Calculated properties

r2SCAN+rVV10 predicts that TlSnI3 (space group Cmcm) has a volume per atom of 39.4 A^3/atom. r²SCAN predicts that CuSc2PS2 (space group R3m) has a volume per atom of 18.4 A^3/atom. r²SCAN predicts that layered LiCoO2 has a volume per atom of 7.9 A^3/atom. Measurements on it find a volume of 8.06 Å³/atom (diffraction). r²SCAN predicts that Pb2MgGe2O7 (space group P-421m) has a volume per atom of 15.3 A^3/atom. r²SCAN predicts that Ba3Dy4O9 (space group R3) has a volume per atom of 17.0 A^3/atom. As measured, Ba3Dy4O9 (R3) has a volume of 17.13 Å³/atom (diffraction). r²SCAN predicts that LaPdGe (space group P6_3/mmc) has a volume per atom of 23.1 A^3/atom. GGA-PBE gives Th2Pd (space group I4/mcm) a volume per atom of 26.8 A^3/atom. Measurements on Th2Pd (I4/mcm) find a volume of 26.55 Å³/atom (diffraction). r²SCAN predicts that KLi2Sb (space group P6_3/mmc) has a volume per atom of 28.5 A^3/atom. r2SCAN+rVV10 predicts that KSi2H (space group P3m1) has a volume per atom of 19.7 A^3/atom. r2SCAN+rVV10 predicts that InNbO4 (space group P2/c) has a volume per atom of 12.0 A^3/atom. Experiment gives it a volume of 11.96 Å³/atom (diffraction). r²SCAN gives Cs4CdZnO4 (space group I222) a volume per atom of 23.3 A^3/atom. r2SCAN+rVV10 gives Hg2CdZnS4 (space group R3m) a volume per atom of 23.8 A^3/atom. r2SCAN+rVV10 predicts that SrCdSnS4 (space group I-4) has a volume per atom of 25.7 A^3/atom. r2SCAN+rVV10 predicts that Ba3ZrTi2O9 (space group P-3m1) has a volume per atom of 13.3 A^3/atom. r²SCAN predicts that Li3Sr3Si2P2 (space group R3m) has a volume per atom of 22.3 A^3/atom. r²SCAN predicts that SmPdAu2 (space group Pmmn) has a volume per atom of 19.5 A^3/atom. r²SCAN gives CaRh2P2 (space group I4/mmm) a volume per atom of 15.6 A^3/atom. r²SCAN predicts that CaNd8S9F8 (space group I4/mmm) has a volume per atom of 18.5 A^3/atom. r²SCAN predicts that Ra2CeO4 (space group Pbam) has a volume per atom of 19.7 A^3/atom. HSE06+D3 predicts that CdGaAlTe4 (space group I-4) has a volume per atom of 30.4 A^3/atom. r2SCAN+rVV10 predicts that MoSi2-type Zr2Pd (space group I4/mmm) has a volume per atom of 19.8 A^3/atom. Measurements on it find a volume of 19.87 Å³/atom (diffraction). r2SCAN+rVV10 predicts that CrB-type VB has a volume per atom of 8.9 A^3/atom. When VB (Cmcm) is measured, the volume is 9.43 Å³/atom (diffraction). r2SCAN+rVV10 gives β-Cu2HgI4 (space group I-42m) a volume per atom of 32.1 A^3/atom. When it is measured, the volume is 32.45 Å³/atom (diffraction). r²SCAN predicts that Ba5Ta2O10 (space group Pm) has a volume per atom of 17.2 A^3/atom.